Computed values

PBEsol predicts that Ga3Al2N4P [R3m] (-1.2% uniaxial strain along [0001]) has a density of states within about 0.2 eV of the Fermi energy of 0.061 states/eV per atom, a total energy per atom referenced to zero strain of 1.791 meV per atom and a longitudinal stress in uniaxial tension (+) or compression (−) of -3.833 GPa. PBEsol gives ScTiRh2 [P4/mmm] a mean atomic volume of 15.4 Å³ per atom. r²SCAN predicts that SrAuGe2 [Cmcm] ((001)-plane biaxial strain: -1%) has a distance from germanium to the furthest atom in its first coordination sphere of 2.668 Å and an ε_⊥ (normal to the (001) plane) of 1.408 %. HSE06+D3 gives C14H24Si2 [C2/m] (pressurized to 1.5 GPa) a mean atomic volume of 8.8 Å³ per atom. In the lab, C14H24Si2 (C2/m) at ambient pressure shows a volume of 10.27 Å³/atom (173 K, diffraction). PET-MAD-S 1.6 (machine-learned potential) gives Ga3Al5As8 [P1] an energy per atom referenced to the Cm-ordered phase with 50% unlike pairs of 0.362 meV per atom. LDA predicts that ZrGe3O8 [C2/m] has a computed band gap of 2.13 eV. GW (G0W0@HSE06) gives andalusite (Al2SiO5) an absorption edge at α = 10 μm⁻¹ of 9.893 eV, an optical reflectivity at a wavelength of 589 nm of 4.521 %, a real part of the complex refractive index at 589 nm of 1.540, an imaginary refractive index (589 nm) of 0.000, a real part of the complex refractive index at 193 nm of 1.621 and an imaginary refractive index (193 nm) of 0.000. Experiment gives it a refractive index of 1.639 (andalusite, at 589 nm, mean over directions). TASK gives chalcopyrite AgGaS2 an absorption edge at α = 10 μm⁻¹ of 3.565 eV, an optical reflectivity at a wavelength of 589 nm of 17.42 %, a real part of the complex refractive index at 589 nm of 2.433, an imaginary refractive index (589 nm) of 0.000, a real part of the complex refractive index at 193 nm of 2.431 and an imaginary refractive index (193 nm) of 1.262. Measurements on it find a refractive index of 2.32 (chalcopyrite). HSE06 gives FeIr4In3 [P4/mmm] (+1.2% biaxial strain in the (001) plane) a magnetic moment of 0.57 μB/atom. MS0 gives RhAu4 [Immm] a density of states within about 0.2 eV of the Fermi energy of 0.789 states/eV per atom. MACE-MPA-0 (machine-learned potential) gives CsLaTe2 [P63/mmc] a bulk modulus K of 27 GPa. r2SCAN+D3(BJ) gives Sn5S6Te4 [P3m1] a mean atomic volume of 26.6 Å³ per atom.